Within GGA-PBE, TaNbAsN (space group Pc) is found to have a ΔHf of -0.56 eV per atom.
Within GGA-PBEsol, CdHgSSe (space group P3m1) (remark: doubtful) is found to have an elastic stiffness constant C44 of 12.40 GPa, an isotropic Poisson ratio (VRH) of 0.381, an aggregate compressional wave velocity VP of 3.379 km/s, a speed of sound (shear waves, polycrystal) of 1.480 km/s and a ΘD (elastic) of 166.2 K.
A freestanding sheet of gallium telluride (GaTe) was studied in revTPSS, where its electron affinity (EA) equals 3.73 eV.
SiTeH2 (space group P4/mmm) was studied in PET-OMAD-S (machine-learned potential), where its volume equals 15.5 Å^3/atom.
Within WC, PbCaNb2O6 (space group P4/mmm) is found to have a volume of 13.0 Å^3/atom.
Within GGA-PBEsol, Fe7Ni (space group C2/m) is found to have a mean density of states in a window of roughly ±0.2 eV centred on EF of 0.880 states/eV per atom, a DOS spin polarization near EF of -7.03 % and a max. atomic spin moment ms of 2.534 μ_B.
manganese aluminate spinel was studied in GGA-PBEsol, where its calculated energy band gap equals 2.30 eV.
Within optB86b-vdW, TaTiCN (space group P3m1) (remark: doubtful) is found to have a mean carrier speed at the Fermi energy of 3.666 10⁵ m/s.
Within LDA, InScO3 (space group P3m1) (lattice parameters set to LuScO3 values) is found to have a hole effective mass (harmonic mean over directions) of 1.192 mₑ.
KInS2 (space group R-3m) (lattice parameters set to KLuS2 values) was studied in rSCAN, where its electron effective mass equals 0.23 mₑ.
Within PW91, PbCd3Se4 (space group Cm) (-1.2% biaxial strain in the (100) plane) (remark: doubtful: the k-points may have missed a band edge, or a crossing of bands) is found to have an electron effective mass of 0.31 mₑ.
Within GGA-PBEsol, Zr2GeSiO8 (space group I-4) is found to have a ΔHf of -2.93 eV per atom.
AgMo3 (space group P4/mmm) was studied in GGA-PBE, where its mean density of states in a window of roughly ±0.2 eV centred on EF equals 0.930 states/eV per atom.
Within SevenNet-l3i5 (machine-learned potential), lutetium tantalate (LuTaO4) (space group Pmn21) is found to have a ΔHf of -3.19 eV per atom.
Co5Pd3 (space group P-6m2) (+1% axial strain in the [0001] direction) was studied in MEAM (force field), where its E_strained − E_unstrained equals 0.977 meV per atom and its axial stress under uniaxial loading (tensile positive) equals 2.474 GPa.
Within PET-OMat-S (machine-learned potential), Fe2CoPdB4 (space group Pm) is found to have a bulk elastic modulus of 249 GPa.
Within AM05, magnesium hafnate (MgHfO3) (space group Pm-3m) is found to have a volume of 13.3 Å^3/atom.
Within PET-OMAD-S (machine-learned potential), In3Ga2AlAs6 (space group C222) is found to have a VRH shear modulus G of 29.07 GPa, a Hill-averaged Young's modulus of 74.82 GPa, an isotropic Poisson ratio (VRH) of 0.287, a calculated Vickers hardness (empirical relation) of 4.389 GPa, an aggregate compressional wave velocity VP of 4.315 km/s and a speed of sound (shear waves, polycrystal) of 2.358 km/s.
Within GGA-PBE, rubidium hexafluoroarsenate (RbAsF6) (space group R-3) (lattice parameters set to KAsF6 values) is found to have a mean distance to the closest neighbouring atom of 1.930 Å and an average distance from the Rb site to its 12 nearest neighbors of 3.017 Å.
Y6AlGaN8 (space group C2/m) was studied in LDA (remark: doubtful), where its electron effective mass equals 0.25 mₑ.
PbSi3C4 (space group P-43m) was studied in HSE (remark: doubtful: it includes the strain energy of another functional's geometry), where its energy relative to the Amm2 ordering equals -33.03 meV per atom.
ZrSi3O8 (space group P3m1) was studied in LDA, where its volume equals 19.5 Å^3/atom.
sodium lanthanum titanate (NaLaTi2O6) (space group P4/mmm) ([100], [001] shear strain component = +5.4%) was studied in GGA-PBE, where its E_strained − E_unstrained equals 8.870 meV per atom and its σ_shear equals 4.397 GPa.
CuPd2AuSn2 (space group P-3m1) (under an applied pressure of 10 GPa) was studied in PET-OMat-S (machine-learned potential), where its volume equals 16.4 Å^3/atom.
La2YAlO6 (space group P4/mmm) was studied in GGA-PBE, where its electron effective mass equals 0.82 mₑ.
Within MACE-MPA-0 (machine-learned potential), ordered Ga0.5Al0.5Sb (space group P3m1) (biaxially strained by -1% in the (11-20) plane) is found to have an E_strained − E_unstrained of 1.798 meV per atom and an average in-plane normal stress (+ tensile, − compressive) of -0.969 GPa.
CoPtSi4 (space group P4/mmm) was studied in optB88-vdW, where its volume equals 14.9 Å^3/atom.
Al2B3N5 (space group C2) (biaxially strained by -3% in the (001) plane) was studied in PET-OMAD-S (machine-learned potential), where its E_strained − E_unstrained equals 25.45 meV per atom and its average in-plane normal stress (+ tensile, − compressive) equals -18.48 GPa.
BaCaHf2O6 (space group P4/mmm) (under an applied pressure of 3 GPa) was studied in LAK (remark: doubtful), where its hole effective mass (harmonic mean over directions) equals 1.264 mₑ.
Within GGA-PBEsol, a freestanding sheet of CdFeBr4 (lattice parameters set to MnFeBr4 values) is found to have a magnetic moment per atom of 0.67 μ_B/atom.
Within r²SCAN, Ti3C2Si MAX phase is found to have an elastic stiffness constant C33 of 371.1 GPa, an elastic stiffness constant C44 of 162.5 GPa, an isotropic Poisson ratio (VRH) of 0.190, an aggregate compressional wave velocity VP of 9.331 km/s, a speed of sound (shear waves, polycrystal) of 5.770 km/s and a ΘD (elastic) of 827.4 K. In the lab, Ti3C2Si (P63/mmc) shows a Poisson's ratio of 0.2 (polycrystal), a longitudinal speed of sound of 9100 m/s (312 MAX phase), a transverse speed of sound of 5570 m/s, or 5.57 km/s (312 MAX phase) and a Debye temperature of 813 K (polycrystal, from elastic constants, resonant ultrasound spectroscopy).
Gd3BWO9 (space group P63) was studied in PBE+U, where its volume equals 12.8 Å^3/atom.